DFT (PBEsol) run on trigonal Pb2GeSe2Te in No. 156 finished: softest optical mode frequency at q = 0 (negative if unstable) = 46.21 cm⁻¹
DFT (PBEsol) run on rhombohedral barium metatitanate, uniaxial strain ∥ [1-100]: -2.4% finished: softest optical mode frequency at q = 0 (negative if unstable) = 154.7 cm⁻¹, direction-averaged lattice contribution to the thermal conductivity at 300 K = 6.842 W/m-K, in-plane (⊥ c) lattice thermal conductivity at 300 K = 7.221 W/m-K, Tr(κL)/3 at 300 K with zero isotopic mass variance = 6.873 W/m-K [observed: unstrained BaTiO3 (P4mm): thermal conductivity = 3 W/(m K) (ceramic), thermal conductivity = 5 W/(m K) (single crystal, in the basal plane, 300 K, steady state)]
r2SCAN meta-GGA run on Fr2ZnF5 in P4/mmm, -1% uniaxial strain along [110] finished: softest optical mode frequency at q = 0 (negative if unstable) = 43.73 cm⁻¹
PET-OMat-S (machine-learned potential) run on rhombohedral SnIn2CaO6 in No. 146, P = 6 GPa finished: softest optical mode frequency at q = 0 (negative if unstable) = 130.3 cm⁻¹